DFT results

Formula; Space group; Case; Method; Mean atomic volume [Å3/atom]; experiment
Ti5VC3N3; No. 156; -; HISS; 9.3; -
Lu2O3; No. 62; -; r2SCAN; 11.9; Lu2O3 (I213): volume 13.94 Å³/atom (diffraction)
MgSc2Pd3; No. 123; under 2.5 GPa pressure; PBEsol; 16.5; -
Hf2ZrS4Te2; P3m1; -; optB88-vdW; 25.1; -